Computed values

At the GW (G0W0 from PBE) level, 6H-carborundum shows a calculated lowest direct bandgap of 4.051 eV. In the lab, SiC (3C, F-43m) shows a smallest direct gap of 5.8 eV (X5v-X1c critical point transition, assigned with band calculation, reflectivity).

According to r2SCAN+D3(BJ), WMo3S2Se6 (Cm) (-1.5% (100) biaxial strain) has an average volume per atom of 19.4 Å^3/atom.

According to mBJ, Ga2SeS (P63mc) has a direction-averaged hole mass m_h (harmonic mean) of 0.484 m₀.

At the PBE level, scheelite lanthanum orthoniobate shows an average volume per atom of 14.4 Å^3/atom. In experiments on LaNbO4 (C2/c), the volume is 13.85 Å³/atom (diffraction).

At the LDA level, alpha-quartz GeO2 (P3121) (-1.2% biaxial strain in the (0001) plane) shows a length of lattice vector a of 4.818 angstrom, a unit-cell edge length c of 5.672 angstrom, a mass density of 4.571 g/cm^3, a mean nearest-neighbour (NN) spacing of 1.754 angstrom, a shortest bond length from O to its first coordination sphere of 1.754 angstrom and a largest O–ligand distance in the first coordination shell of 1.762 angstrom. In experiments on unstrained GeO2 (hexagonal, α-quartz type, P3121), the density is 4.228 g/cm³. In experiments on unstrained GeO2 (trigonal, C8 type, P3121), a = 4.972, c = 5.684 Å.

At the PET-OMAD-S (machine-learned potential) level, Ta2NbC3 (I4/mmm) shows an elastic constant C44 of 110.2 GPa.

According to PBE+D3(BJ), TaNBr (P-3m1) (+1.5% (0001) biaxial strain) has an average volume per atom of 17.7 Å^3/atom.

At the PBE level, Al2O2Te (I4/mmm) shows a heat of formation of -1.62 eV atom⁻¹.

At the PBE level, PrAlO2S (P4/mmm) shows a near-E_F spin polarization of 99.67 % and a largest local magnetic moment (spin contribution) of 1.913 μB.

At the PET-MAD-S 1.6 (machine-learned potential) level, Ba2ZrTiO6 (Amm2) shows an average volume per atom of 14.1 Å^3/atom.

According to PBEsol, Sc2GaAlN4 (P3m1) (+1.6% (0001) biaxial strain) has an average volume per atom of 12.7 Å^3/atom.

At the PBEsol level, Ba3ZrPb2O9 (P-3m1) shows an average volume per atom of 15.3 Å^3/atom.

According to LDA, W3Al (Pm-3n) has an average volume per atom of 14.9 Å^3/atom.

At the PBEsol level, Co6IrNi (P-6m2) shows a net magnetization of 1.30 μB per atom.

At the LDA level, CdZnSeTe (Pmm2) shows a calculated bandgap of 0.45 eV.

At the r²SCAN level, Sr3HfZr2O9 (P4/mmm) (remark: doubtful) shows a direction-averaged hole mass m_h (harmonic mean) of 1.266 m₀.

According to MS2, InLiO (P4/mmm) (remark: doubtful: it includes the strain energy of another functional's geometry) has a heat of formation of -1.12 eV atom⁻¹.

According to GW (G0W0 from PBE), cubic SrTiO3 (Pm-3m) (-1.5% biaxial strain in the (001) plane) has a calculated lowest direct bandgap of 3.626 eV. In experiments on unstrained SrTiO3 (cubic perovskite, Pm-3m), the smallest direct gap is 3.77 eV (single crystal, 300 K, spectroscopic ellipsometry).

According to PBEsol, Ga5Al3N8 (Cm) (Cm ordering, 50% unlike pairs) (remark: doubtful: it includes the strain energy of another functional's geometry) has an energy relative to the ordered P3m1 structure of -3.074 meV atom⁻¹.

At the LDA level, CsRbFe4As4 (Cmmm) (-1.2% biaxial strain in the (100) plane) (remark: doubtful: it includes the strain energy of another functional's geometry) shows a strain-induced change in total energy of -8.230 meV atom⁻¹.

According to PBEsol, SnSiO4 (P2_1) (sheared by +0.75% between the [001] and [010] axes) has a mean nearest-neighbour (NN) spacing of 1.683 angstrom, a shortest bond length from Si to its first coordination sphere of 1.622 angstrom and a largest Si–ligand distance in the first coordination shell of 1.650 angstrom.

According to PBE, B2NP (R3m) has a bulk modulus B_0 of 213 GPa.

According to MACE-MPA-0 (machine-learned potential), InGaSb2 (P3m1) (under uniaxial strain of -3.6% in the [11-20] direction, other dimensions fixed) has a strain-induced change in total energy of 10.34 meV atom⁻¹ and an applied uniaxial stress (σ > 0 for tension) of -2.839 GPa.

At the HSE06@PBE level, a sheet of SnHgSe2 (remark: doubtful) shows a conduction band minimum below the vacuum level of 4.00 eV.